Simulation summary

r²SCAN predicts that tetragonal LaPdGe2Sn (space group I4mm) has a volume of 22 Å³ per atom.
LDA gives hexagonal close-packed lithium metal a volume of 19 Å³ per atom. As measured, it has a volume of 21.34 Å³/atom (78 K, diffraction).
r²SCAN gives trigonal CsRbZn2Bi2 (space group P-3m1) a volume of 38 Å³ per atom.
PBEsol predicts that cubic InLiSn (space group F-43m) has a volume of 22 Å³ per atom. When InLiSn (F-43m) is measured, the volume is 24.80 Å³/atom (diffraction).
LDA+U gives monoclinic CsMgInBr2Cl4 (space group C2) a volume of 31 Å³ per atom.
LDA predicts that rhombohedral WSTe (space group R3m) has a volume of 20 Å³ per atom.
MS2 predicts that trigonal SrCoO6I (space group P312) has a volume of 13 Å³ per atom.
PET-MAD-S 1.6 (machine-learned potential) gives trigonal Ge3C (space group P3m1) a volume of 17 Å³ per atom.
MS-PBEl predicts that MnP-type NiSi (space group Pnma) has a volume of 12 Å³ per atom. In the lab, NiSi (Pnma) shows a volume of 12.15 Å³/atom (diffraction).
r²SCAN predicts that hexagonal Mn3Pb (space group P63/mmc) has a volume of 18 Å³ per atom.
r2SCAN+D3(BJ) gives cubic tin(IV) fluoride (SnF4) (space group I-43m) (pressure: 6 GPa) a volume of 11 Å³ per atom. In the lab, SnF4 (I4/mmm) at ambient pressure shows a volume of 13.01 Å³/atom (diffraction).
HSE06 gives monoclinic HfZr2TaN4 (space group P2/m) a volume of 11 Å³ per atom.
WC gives orthorhombic ordered Mg0.25Cd0.75O (space group Cmmm) a volume of 12 Å³ per atom.
PBEsol gives Sc3NiAl4 (space group Im-3m) a volume of 17 Å³ per atom.
vdW-DF-C09 gives tetragonal NaCuHgSnSe4 (space group I-4) (-1.2% isotropic strain within the (110) plane) a volume of 27 Å³ per atom.
MACE-MPA-0+D3(BJ) (machine-learned potential) gives tetragonal ordered Sc0.5Al0.5N (space group P4/nmm) a volume of 10 Å³ per atom.